{"formula": "Al5P3Sb2", "sg": "R3m", "case": "-3% (10-10) biaxial strain", "xc": "HISS+SOC", "theoretical direct band gap [eV]": 1.138, "strain energy [meV per atom]": 22.24, "average in-plane stress (tensile positive) [GPa]": -5.186}
{"formula": "Ca3Se2Te", "sg": "P-3m1", "xc": "N12", "theoretical direct band gap [eV]": 2.187}
{"formula": "GeO2", "sg": "Fm-3m", "xc": "SCAN+rVV10", "remark": "doubtful: the gap is so narrow that the bands may be crossed or inverted", "theoretical direct band gap [eV]": 2.038, "experiment": "GeO2 (rutile, P42/mnm): band gap 4.68 eV (10 K, optical absorption)"}
{"formula": "orthorhombic cesium lead bromide", "case": "+1.6% [001] uniaxial strain", "xc": "HISS", "theoretical direct band gap [eV]": 4.179}
{"formula": "Ga3AlPAs3", "sg": "Pmm2", "xc": "DD-r2SCANH", "theoretical direct band gap [eV]": 1.942}
{"formula": "AgCuGa2S2Te2", "sg": "C2", "xc": "DFT (LDA)", "theoretical direct band gap [eV]": 0.263}
{"formula": "Li2MgHgF6", "sg": "R3", "case": "+1% [0001] uniaxial strain", "xc": "GLLB-SC", "theoretical direct band gap [eV]": 5.904}
{"formula": "Pb2LaNbO6", "sg": "I4/m", "case": "same cell size and shape as Ba2LaNbO6", "xc": "MN12-SX", "theoretical direct band gap [eV]": 3.119}
{"formula": "tetragonal barium metaplumbate", "case": "-2% (100) biaxial strain", "xc": "DFT-HSE06", "theoretical direct band gap [eV]": 0.425}
{"formula": "SrInGeH", "sg": "P3m1", "case": "same cell size and shape as SrInSnH", "xc": "GW (G0W0@HSE06)", "theoretical direct band gap [eV]": 0.586}
{"formula": "magnesium tin nitride", "sg": "I41/amd", "xc": "DD-r2SCANH", "theoretical direct band gap [eV]": 3.397, "experiment": "MgSnN2 (alloy, Fm-3m): band gap 2.3 eV"}
{"formula": "Sr2Sc2O5", "sg": "C2/m", "case": "at 2.5 GPa", "xc": "GW (G0W0@r2SCAN)", "theoretical direct band gap [eV]": 5.422}
{"formula": "ZnGaAlS2O2", "sg": "C2", "case": "-1% (001) biaxial strain", "xc": "DFT-HSE06", "theoretical direct band gap [eV]": 2.800, "strain energy [meV per atom]": 1.794, "average in-plane stress (tensile positive) [GPa]": -1.757}
{"formula": "In2AlGaP2Sb2", "sg": "Cm", "case": "-1.6% biaxial strain in the (010) plane", "xc": "DFT-HSE06", "theoretical direct band gap [eV]": 1.264, "strain energy [meV per atom]": 5.689, "average in-plane stress (tensile positive) [GPa]": -2.124}
{"formula": "NaCaAsO4", "sg": "I-4", "xc": "DFT-HSE06", "theoretical direct band gap [eV]": 5.429}
{"formula": "Sc3In2Al2N7", "sg": "R-3m", "case": "+1% (0001) biaxial strain", "xc": "TASK", "theoretical direct band gap [eV]": 2.117}